Computed values

- VPO5 in C2/m, +1.5% shear strain between [010] and [100]: DFT-PBEsol mean distance to the closest neighbouring atom 1.551 angstrom, minimum first-shell coordination distance d<sub>min</sub> of O 1.541 angstrom, longest O bond length in the first coordination shell 1.567 angstrom
- Cs<sub>2</sub>TiCl<sub>6</sub> in Fm-3m, No. 225, at 3 GPa: DFT-PBE cell volume per atom 28 Å3/atom; vs experimental value: Cs2TiCl6 (Fm-3m) at ambient pressure: volume 29.64 Å³/atom (diffraction)
- TaZr<sub>2</sub>N<sub>3</sub> in I4/mmm, No. 139, +4.5% axial strain in the [100] direction: PET-MAD-S 1.6 (machine-learned potential) cell volume per atom 12 Å3/atom
- AlGaB<sub>2</sub>N<sub>4</sub> in P-42m, No. 111: DFT (LDA) (remark: without LO-TO splitting) highest-frequency Γ mode without LO–TO splitting 958 1/cm
- LaYO3 in P3m1: SCAN theoretical energy gap 4.3 eV
- Ba<sub>2</sub>ZrSnO<sub>6</sub> in Fm-3m, No. 225: MACE-MPA-0 (machine-learned potential) cell volume per atom 15 Å3/atom
- orthorhombic TiNiSi in Pnma, -3% uniaxial strain along [010]: DFT-PBE cell volume per atom 13 Å3/atom; vs experimental value: unstrained TiNiSi (Pnma): volume 13.19 Å³/atom (diffraction)
- Sn<sub>2</sub>SSe in Pmn2<sub>1</sub>, No. 31, at 6 GPa: r²SCAN+rVV10 theoretical minimum vertical band gap 0.929 eV
- Pb<sub>2</sub>ZrNbO<sub>6</sub> in P4/mmm, No. 123, +2.4% axial strain in the [100] direction: DFT-PBE D(E) averaged from about 0.2 eV below to about 0.2 eV above E<sub>F</sub> 0.383 states/eV per atom
- Sr<sub>3</sub>PbF<sub>8</sub> in Pm-3m, No. 221, at the lattice parameters of Ca<sub>3</sub>PbF<sub>8</sub>: DFT-PBE mean distance to the closest neighbouring atom 2.437 angstrom, mean bond length between the Sr site and its 8 nearest neighbours 2.433 angstrom
- Zn<sub>3</sub>P<sub>2</sub> in Pn-3m, No. 224: PET-OMat-S (machine-learned potential) cell volume per atom 19 Å3/atom; vs experimental value: Zn3P2 (P42/nmc): volume 18.59 Å³/atom (diffraction)
- AgZn<sub>2</sub>OH<sub>3</sub> in P4/mmm, No. 123: RPBE D(E) averaged from about 0.2 eV below to about 0.2 eV above E<sub>F</sub> 0.102 states/eV per atom
- TaWMoN<sub>3</sub> in R3, No. 146, +1.5% equibiaxial strain in (0001), other strain components zero: DFT-PBE (remark: without LO-TO splitting) highest-frequency Γ mode without LO–TO splitting 512 1/cm
- Ge<sub>3</sub>Si<sub>3</sub>N<sub>8</sub> in Pm, No. 6, -3% equibiaxial strain in (001), other strain components zero: PBE+D3(BJ) electron band mass 0.39 m₀
- GeSi<sub>2</sub> in P-3m1, No. 164, +2% biaxial strain parallel to (0001): SevenNet-0 (machine-learned potential) (remark: without LO-TO splitting) highest-frequency Γ mode without LO–TO splitting 390 1/cm
- CuInTe<sub>2</sub> in C2/m, No. 12, -0.5% biaxial strain parallel to (100): LDA (VWN) D(E) averaged from about 0.2 eV below to about 0.2 eV above E<sub>F</sub> 0.661 states/eV per atom, mean carrier speed at the Fermi energy 5.886 10⁵ m/s